Simulation summary

Calculations on SrLaAgSTe$_2$ [Cmcm] with PET-MAD-S 1.6+D3(BJ) (machine-learned potential) yield a volume of 29.0 Å³ per atom.
With r2SCAN, we obtain for Cu substituting for Pt in LaPt4Ag [F-43m] (1 in 16) a density of states within about 0.4 eV of the Fermi level of 0.567 states/eV per atom.
Calculations on Te-site Co (CoTe) in gamma-tellurium dioxide (1 in 8) with r2SCAN yield a net spin moment of the cell of 5.001 μB and a largest spin moment on one atom of 3.085 μB.
With r2SCAN, we obtain for CsGeSbBr6 [P312] a bulk modulus of 12 GPa.
With PBEsol, we obtain for the (10-10) surface of La$_2$Rh$_3$Zn [P6$_3$/mmc] (4.8 Å film) a density of states within about 0.2 eV of the Fermi level of 1.035 states/eV per atom.
With PET-OMat-S (machine-learned potential), we obtain for TiPtCuAl [F-43m] a formation energy of -0.72 eV per atom.
With HSE06, we obtain for the (10-10) surface of Mg5Cu [P-62m] (18.4 Å film) a work function of 3.41 eV.
Calculations on MgBeSe$_2$ [I-42d] with HSE06 yield a volume of 21.2 Å³ per atom.
Calculations on an isolated sheet of PdZrWSe$_6$ [Cm] (2 layers) with r²SCAN+SOC (remark: doubtful) yield a work function of 5.61 eV.
With r2SCAN, we obtain for neutral Al on the Ca site (AlCa) in CaPt$_4$Al$_6$ [P-6m2] (66-atom cell) a mean outward shift of the defect site's first shell of neighbours of -0.083 Å and a largest shift of a host atom of 0.153 Å.
With rev-vdW-DF2, we obtain for the (11-20) surface of Rb$_2$NaMnH$_6$ [P-3m1] (5.9 Å film) a largest spin moment on one atom of 2.092 μB.
Calculations on a neutral Ni-on-Ta antisite (14-fold site) in Ta4Ni3 [Cmmm] (28-atom cell) with r2SCAN yield a density of states within about 0.4 eV of the Fermi level of 0.843 states/eV per atom.
Calculations on Sc2AsTe [C2/m] with rev-vdW-DF2 yield a density of states within about 0.4 eV of the Fermi level of 0.487 states/eV per atom.
Calculations on neutral interstitial F (F$_{\mathrm{i}}$) in molybdenum trioxide (MoO$_3$) [Pnna] (32-atom cell) with DD-r²SCANH (remark: doubtful) yield a net spin moment of the cell of 0.000 μB and a largest spin moment on one atom of 0.166 μB.
Calculations on a (001)-oriented slab of CaNiIn$_2$ (about 8 Å thick, with Cd for the outermost In) with HSE06 yield a work function of 3.85 eV.
With SG4, we obtain for the (100) surface of Sc$_2$MoGa$_5$ [I4mm] (15.3 Å film) a work function of 4.29 eV.
Calculations on the (100) surface of CoPtNi$_2$ [I-4m2] (9.0 Å film) with r2SCAN (remark: doubtful) yield a density of states within about 0.2 eV of the Fermi level of 0.892 states/eV per atom.
Calculations on Pt$_4$NiPd$_3$Ge$_4$ [I-42m] with PBEsol (remark: doubtful: the cell and its end members may not have kept one structure) yield an energy of mixing from PtNiGe and PtPdGe in the P4/nmm structure of 9.796 meV/atom.
With SOGGA, we obtain for a (11-20)-oriented slab of ZrAuGa (about 9 Å thick, with Ag for the outermost Au) a work function of 4.38 eV.
Calculations on Sr2NF [Fd-3m] with HSE06 (remark: doubtful) yield a hole mass (harmonic mean over directions) of 5.152 m_e.
Calculations on scandium(III) sulfide (Sc$_2$S$_3$) [C2/c] with HSE06 yield a formation energy of -2.15 eV per atom. Experimentally, Sc2S3 (Fddd) has a formation enthalpy of -1171.5 kJ/mol, or -2.4284 eV/atom (298 K).
With PET-OMat-S (machine-learned potential), we obtain for the (010) surface of Rh$_2$AsBi [P2$_1$/c] (9.8 Å film) a surface energy of 0.75 J/m².
With HSE06, we obtain for a neutral H interstitial in Al5As3Se3 [Pm] (33-atom cell, from the pure elements) (remark: doubtful: it includes the strain energy of another functional's geometry) a formation energy of 1.58 eV.
Calculations on Ta$_5$TiFe$_2$ [P-4m2] with HISS (remark: doubtful: the cells may differ in a second way, such as a distortion that only some of them made, so their differences needn't come from the stated change) yield an energy of mixing from Ta3Fe and Ti3Fe in the Pm-3n structure of 1.126 meV/atom.
With HSE12, we obtain for the (11-20) surface of CoAg [P3m1] (6.7 Å film) a computed band gap of 0.00 eV.
Calculations on the (11-20) surface of MnPbTeO$_6$ [P312] (5.1 Å film) with HSE06 (remark: not the ground state) yield an electron affinity of 4.91 eV.
With DD-r²SCANH, we obtain for BiTaO4 [P-1] a computed widest gap near the Fermi level of 4.759 eV and a computed gap between filled and empty levels of 4.759 eV. In experiments on it, the band gap is 3.06 eV (powder, UV-vis diffuse reflectance).
Calculations on Al₆CoCu₂Rh (112̄0) [P3m1, No. 156] (6.1 Å thick) with HSE06 yield a computed band gap of 0.00 eV.
With r2SCAN, we obtain for CaFePC [P4/nmm] a volume of 14.6 Å³ per atom.
Calculations on the (101) surface of TaSn$_2$ [I4/mcm] (6.5 Å film) with PBEsol (remark: doubtful: the cells may differ in a second way, such as a distortion that only some of them made, so their differences needn't come from the stated change) yield a density of states within about 0.2 eV of the Fermi level of 0.703 states/eV per atom.
Calculations on an isolated sheet of V$_2$CdBr$_6$ with PBEsol yield a largest spin moment on one atom of 2.615 μB.
With TASK, we obtain for the (001) surface of Na$_3$BrI$_2$ [Immm] (13.3 Å film) an ionization potential of 6.14 eV.